Calculated properties

HISS gives MnHgS2 (P3m1) (on the lattice of CdHgS2) a net magnetic moment of 1.25 μB/atom. WC gives tetragonal NiAu (P4/nmm, No. 129) (2 GPa) a net magnetic moment of 0.25 μB/atom. GGA-PBEsol predicts that cubic TaCo2Al (Fm-3m, No. 225) has a net magnetic moment of 0.49 μB/atom. In experiments on it, the saturation moment per atom is 0.375 μB. BEEF-vdW gives VTe2 (P-3m1) (on the lattice of SnTe2) a net magnetic moment of 0.56 μB/atom. WC gives hexagonal TaNiAl (P-6m2, No. 187) (lattice fixed to that of TaNiGa) a net magnetic moment of 0.00 μB/atom. LDA predicts that WReSe3Te (P3m1) has a net magnetic moment of 0.00 μB/atom. HSE gives AuCoPd2As2 (P-4m2) a net magnetic moment of 0.39 μB/atom. MS-PBEl predicts that half-Heusler VCoSb (2.5 GPa) has a net magnetic moment of 0.33 μB/atom. Experiment gives VCoSb (C1_b half-Heusler, F-43m) at ambient pressure a saturation moment per atom of 0.06 μB. vdW-DF2 gives tetragonal FeRh2In (P4/mmm, No. 123) (3 GPa) a net magnetic moment of 1.06 μB/atom. HSE predicts that orthorhombic Sc2TiS4 (Cmmm, No. 65) (lattice fixed to that of Sc2HfS4) has a net magnetic moment of 0.18 μB/atom. LDA gives tetragonal HfPtNi2 (P4/mmm, No. 123) (lattice fixed to that of HfPtPd2) a net magnetic moment of 0.00 μB/atom. WC gives Co2NiAl (P4/mmm) (at 6 GPa) a net magnetic moment of 0.69 μB/atom. OFR2 gives cubic ScMnCo4 (F-43m, No. 216) a net magnetic moment of 1.56 μB/atom. GGA-PBEsol gives tetragonal VFe2Rh (I4/mmm, No. 139) (remark: doubtful) a net magnetic moment of 0.48 μB/atom. GGA-PBEsol gives cubic PtCoSi (F-43m, No. 216) (lattice fixed to that of PtPdSi) a net magnetic moment of 0.00 μB/atom. HSE predicts that HfTi2Cu3 (P-3m1) has a net magnetic moment of 0.52 μB/atom. r²SCAN predicts that orthorhombic SrCu3O4 (Cmmm, No. 65) has a net magnetic moment of 0.12 μB/atom. LDA predicts that orthorhombic copper metasilicate (Pmma, No. 51) (biaxially strained by -1% in the (001) plane) (remark: not the ground state) has a net magnetic moment of 0.20 μB/atom. PBEsol+SOC predicts that Ni5Cu (P4/mmm) has a net magnetic moment of 0.45 μB/atom. r²SCAN predicts that Ba2SrRuO6 (I4/m) (-1% biaxial strain in the (001) plane) (remark: not the ground state) has a net magnetic moment of 0.20 μB/atom. LDA (VWN) predicts that tetragonal Fe2Al (I4/mmm, No. 139) has a net magnetic moment of 1.09 μB/atom. HSE gives tetragonal ErTeF (P4/nmm, No. 129) a net magnetic moment of 0.86 μB/atom. GGA-PBEsol predicts that rhombohedral NaMoCl6 (R-3, No. 148) (uniaxially strained by +2% along [0001]) has a net magnetic moment of 0.12 μB/atom. SCAN+rVV10 gives monoclinic AcCuF6 (C2/m, No. 12) (10 GPa) a net magnetic moment of 0.00 μB/atom.